According to DFT-r2SCAN, rhombohedral NaLuO2 in R-3m has a volume of 13.2 Å³ per atom.
According to DFT-HSE06, rhombohedral PaCF in R-3m has a calculated band gap of 1.39 eV.
At the VASP (r2SCAN) level, GaP with 1×10¹⁵ cm⁻³ Mg at +0.5% strain shows a binding energy of 45.5 meV and a rms radius of 2.47 nm.
According to DFT-r2SCAN, monoclinic Sm2O2(SO4) in C2/c has a density of 6.32 g/cm³ and an energy above competing phases of -100 meV/atom. Experiment gives it a density of 6.5 g/cm³ (directly measured, not X-ray density).
According to DFT-r2SCAN, hexagonal LaMgSi in P63/mmc has a magnetic moment of 0.22 μB per atom.
According to RPBE, the (001) surface of monoclinic MnNi5 in P2/m has an adsorption energy of C by RPBE of 2.22 eV, an adsorption energy of O by RPBE of 0.20 eV and an adsorption energy of C less that of O by RPBE of 2.02 eV.
According to DFT-r2SCAN, tetragonal V5Si2 in I4/mcm (no spin) has a density of 5.42 g/cm³, a cohesive energy of 4.94 eV/atom and a states at Fermi level of 0.639 per eV per atom.
At the r2SCAN+D4 level, tetragonal YOCl in P4/nmm shows a volume of 16.7 Å³ per atom. Experiment gives it a volume of 16.75 Å³/atom (diffraction).
According to r2SCAN+rVV10, the (331) surface of cubic PaN2 in Fm-3m has a surface energy of 0.48 J/m².
According to r2SCAN+D4, trigonal Th2CTeSe in P3m1 has a magnetic moment of 0.00 μB per atom.
At the r2SCAN+rVV10 level, laurionite-type Sr(OH)I shows a formation energy of -2.07 eV per atom.
At the DFT-PBEsol level, tetragonal Rb3WO4F in I4/mcm shows an electronic permittivity of 2.63, a lowest optical vibration at Γ of -24 cm⁻¹ and a highest vibration at Γ, with the longitudinal shift of 929 cm⁻¹.
According to DFT-r2SCAN, hcp Cd in P63/mmc has a volume of 22.1 Å³ per atom. When it is measured, the volume is 21.59 Å³/atom (diffraction).
At the DFT-r2SCAN level, the (10-14) surface of rhombohedral CoAl3O6 in R-3 (no spin) shows a surface energy of 1.90 J/m².
At the DFT-r2SCAN level, hexagonal AlB4O6N in P63mc shows a binding energy of a hydrogen-like donor of 280.13 meV, an orbital radius of a hydrogen-like donor of 4.1 Å and a static permittivity that screens a point charge of 6.5.
According to r2SCAN+D4, the (001) surface of ThNI in P4/nmm has an ionization energy of 6.19 eV.